First-principles data

Calculations on Ag₆SrSi₂ (P4/mmm, No. 123) (in the CaAg₆Si₂ lattice) with DFT (LDA) yield a calculated band gap of 0.0 eV.

With PBEsol+DMFT, we obtain for PtCo₄Ti (F4̄3m, No. 216) a calculated band gap of 0.0 eV.

Calculations on AuKO₂ (Cmcm, No. 63) with optB86b-vdW yield a calculated band gap of 1.4 eV.

With DFT (LDA), we obtain for WSnS₃Se (R3m, No. 160) a calculated band gap of 0.0 eV.

With r2SCAN+D3(BJ), we obtain for Hf5S2Se6Te2 (P3m1) (+2.4% biaxial strain in the (0001) plane, other dimensions held) (remark: doubtful: the gap is so narrow that the bands may be crossed or inverted) a calculated band gap of 0.1 eV.

Calculations on AlB2-type NbB2 (P6/mmm) (+6.75% shear strain between [1-100] and [11-20]) with DFT (r2SCAN) yield a calculated band gap of 0.0 eV. In the lab, unstrained NbB2 (P6/mmm) shows a band gap of 0 eV (a metal, no gap).

Calculations on AlCoCl₆ (C2/m, No. 12) with hybrid DFT (HSE06) yield a calculated band gap of 3.5 eV.

With PBE0, we obtain for NaBrF2 (R-3m) (at 10 GPa) a calculated band gap of 3.2 eV.

With sX-LDA, we obtain for AgNCO (P21/m) a calculated band gap of 3.4 eV.

With hybrid DFT (HSE06), we obtain for AlGa₃N₂As₂ (Pm, No. 6) (biaxially strained by +2% in the (001) plane) a calculated band gap of 0.0 eV.

With hybrid DFT (HSE06), we obtain for Ga2SbAs (Ima2) (remark: doubtful: a label or description may not fit the structure that was computed) a calculated band gap of 0.6 eV. As measured, GaAs0.5Sb0.5 (alloy, F-43m) has a band gap of 0.81 eV.

With DD-RSH-CAM, we obtain for Xe (P6₃/mmc, No. 194) a calculated band gap of 10.3 eV. When Xe (solid) is measured, the band gap is 9.3 eV (direct).

Calculations on Al₄In₂N₅As (P3m1, No. 156) with M06-SX yield a calculated band gap of 0.0 eV.

With AM05, we obtain for AgCuAs₂N₄ (I4̄, No. 82) a calculated band gap of 0.0 eV.

With GW (G0W0@r2SCAN), we obtain for Ga₂PAs (Cm, No. 8) (+3% biaxial (010) strain at constant perpendicular cell length) a calculated band gap of 1.5 eV. Measurements on unstrained Ga2PAs (alloy, F-43m) find a band gap of 2.0 eV (300 K).

Calculations on Mo₂NbTa₃ (I4/mmm, No. 139) with DFT (PBEsol) yield a calculated band gap of 0.0 eV.

Calculations on PbCdSe2 (P3m1) with DFT (PBEsol) yield a calculated band gap of 0.8 eV.

Calculations on Pt₂SnSSe₅ (Cm, No. 8) with r2SCAN+D3(BJ) yield a calculated band gap of 0.6 eV.

Calculations on Sn₅Se₂Te₃ (Immm, No. 71) (in the Pb₅Se₂Te₃ lattice) with DFT (PBEsol) yield a calculated band gap of 0.0 eV.

With DFT (PBEsol), we obtain for Al₃AgCoPdHf₃ (P6̄, No. 174) (in the Hf₃PdCoCuAl₃ lattice) a calculated band gap of 0.0 eV.

Calculations on IrMnO₄ (P2/m, No. 10) (biaxially strained by -1% in the (100) plane) with rVV10 yield a calculated band gap of 0.0 eV.

Calculations on Pb5GeO8 (P-1) (+2% biaxial strain in the (001) plane) with DD-r2SCANH yield a calculated band gap of 3.5 eV.

Calculations on Mo2WCo3AlGe2 (Pm) with hybrid DFT (HSE06) yield a calculated band gap of 0.0 eV.

With HISS, we obtain for Mn7Co (R-3m) a calculated band gap of 0.0 eV.